Computed values

Crystal & Symmetry & System & Method & Remark & Result & experimental value \\
\hline
cubic SrCl2 & - & Hg_Sr, 1 in 16 & DFT-PBE & - & computed maximum bandgap in the neighbourhood of the Fermi energy 3.204 eV; computed gap between the highest occupied and lowest unoccupied levels 3.204 eV & undoped SrCl2 (Fm-3m): band gap 7.5 eV \\
monoclinic Cd3TeS2 & Cm, #8 & - & r2SCANh & - & computed maximum bandgap in the neighbourhood of the Fermi energy 2.039 eV; computed gap between the highest occupied and lowest unoccupied levels 2.039 eV & - \\
monoclinic GeSi2O6 & C2, #5 & Li_i^0, 36-atom cell & PBE+D3 & - & computed maximum bandgap in the neighbourhood of the Fermi energy 3.586 eV; computed gap between the highest occupied and lowest unoccupied levels 0.116 eV & - \\
monoclinic Al4Te2SeS & Pm, #6 & - & HSE06@PBE & - & computed maximum bandgap in the neighbourhood of the Fermi energy 2.120 eV; computed gap between the highest occupied and lowest unoccupied levels 2.120 eV & - \\
orthorhombic Al2GaN3 & Cmc2_1, #36 & In_Ga, 1 in 4 & PBE0@PBE & doubtful & computed maximum bandgap in the neighbourhood of the Fermi energy 4.486 eV & Al2GaN3 (alloy, P63mc): band gap 4.87 eV (film, optical transmittance and reflectance) \\
delafossite GaCuO2 & R-3m, #166 & - & r2SCAN+D3(BJ)-ATM & - & computed maximum bandgap in the neighbourhood of the Fermi energy 1.328 eV; computed gap between the highest occupied and lowest unoccupied levels 1.328 eV & band gap 2.55 eV (powder, optical absorption) \\
SiC & I-4m2 & P substituting for C, under +1% of biaxial strain in the (001) plane, 1 in 16 & PBEsol0 & - & computed maximum bandgap in the neighbourhood of the Fermi energy 1.514 eV; computed gap between the highest occupied and lowest unoccupied levels 0.000 eV & undoped SiC (4H, P63mc): band gap 3.26 eV (below 5 K) \\
HfZrO4 & P-4m2 & neutral Hf interstitial, 24-atom cell & HSE06@PBE & - & computed maximum bandgap in the neighbourhood of the Fermi energy 3.084 eV; computed gap between the highest occupied and lowest unoccupied levels 1.691 eV & - \\